crystal & symmetry & case & theory & remark & result & expt. \\
\hline
ordered CdS0.75Se0.25 & P3m1, No. 156 & - & PET-OMAD-S (machine-learned potential) & - & volume 25.6 Å³ per atom & - \\
YGaN2 & I41/amd, No. 141 & - & PBEsol & - & mean electron mass 0.41 electron masses & - \\
Pt & Fm-3m & - & PBE & - & elastic constant C44 82.97 GPa; Poisson's ratio (Hill average) 0.385; longitudinal speed of sound in a polycrystal 4.038 km/s; transverse speed of sound in a polycrystal 1.750 km/s; elastic Debye temperature 235.6 K & C44 76 GPa (fcc), Poisson's ratio 0.377 (cast), longitudinal speed of sound 4.08 km/s (polycrystal), transverse speed of sound 1730 m/s (293 K), Debye temperature 225 K \\
SiO2 & Cmcm, No. 63 & +0.5% (100) biaxial strain & r2SCAN & - & lattice constant a 9.412 Å; lattice constant b 10.40 Å; lattice constant c 9.039 Å; density 1.805 g/cm³; mean distance to the nearest neighbour 1.605 Å; shortest distance from O to its first shell of neighbours 1.599 Å & unstrained SiO2 (phase not stated): density 2.65 g/cm³ (crystalline) \\
CdMgW2O8 & P2 & - & PBE & doubtful & mean electron mass 2.42 electron masses & - \\
ordered SrZr0.5Ti0.5O3 & I4/m, No. 87 & under uniaxial strain of +1% in the [001] direction, other dimensions fixed & HSE03 & - & calculated band gap 3.89 eV & - \\
MgZn3O4 & P3m1 & at 9 GPa & PBEsol & - & lattice constant a 3.195 Å; lattice constant c 20.28 Å; density 5.270 g/cm³; mean distance to the nearest neighbour 1.936 Å; shortest distance from Mg to its first shell of neighbours 1.921 Å; longest distance from Mg to its first shell of neighbours 1.942 Å & - \\
GeSc2TiO6 & R3, No. 146 & - & r2SCAN & - & calculated band gap 1.89 eV & - \\
SrMg2P2 & P-3m1, No. 164 & - & PBEsol & - & mean electron mass 0.38 electron masses & - \\
CoNbO4 & Cmmm, No. 65 & under an applied pressure of 15 GPa & PBEsol & - & volume 9.5 Å³ per atom & CoNbO4 (C2/m) at ambient pressure: volume 11.76 Å³/atom (diffraction) \\
ordered W0.5Mo0.5SeTe & P3m1, No. 156 & - & r²SCAN+rVV10 & doubtful: it includes the strain energy of another functional's geometry & energy of formation -0.39 eV per atom & - \\
Cd4SSe2Te & Pmm2 & -2% uniaxial strain along [010] & optB88-vdW & - & energy relative to the unstrained cell 1.445 meV/atom; uniaxial stress, positive in tension -0.797 GPa & - \\
PbSb2O6-type SrSb2O6 & - & - & PBE & - & lattice constant a 5.353 Å; lattice constant c 5.464 Å; density 5.231 g/cm³; mean distance to the nearest neighbour 2.084 Å & a = 5.272, c = 5.366 Å (294 K, diffraction) \\
BaCu2Se2 & I4/mmm, No. 139 & - & PET-OMat-S (machine-learned potential) & - & elastic constant C11 102.5 GPa; elastic constant C12 25.37 GPa; elastic constant C13 37.12 GPa; elastic constant C33 95.79 GPa; elastic constant C44 -35.93 GPa & - \\
NiAl3 & R-3m, No. 166 & - & r2SCAN & - & density of states within about 0.2 eV of the Fermi level 0.262 states/eV per atom; mean Fermi velocity 7.534 10⁵ m/s & - \\
ordered In0.5Ga0.5Se & - & atomically thin sheet, in-plane strain: -1.5%, biaxial & PBE & - & mean electron mass 0.16 electron masses & - \\